DFT results

Compound	Space group	Case	Functional	Mean atomic volume [Å³/atom]	experiment
trigonal TiTaN₂	P3m1	+1.6% biaxial strain in the (0001) plane	PET-MAD-S 1.6 (machine-learned potential)	12.6	-
cubic cesium silver indium bromide	-	-	optB88-vdW	34.5	-
orthorhombic Zr₃TiN₄	Pmmm	-0.8% biaxial strain in the (010) plane	PET-OMAD-S (machine-learned potential)	11.1	-
cubic thallium lead iodide	Pm3̄m	-	SevenNet-0 (machine-learned potential)	50.2	TlPbI3 (Cmcm): volume = 40.81 Å³/atom (diffraction)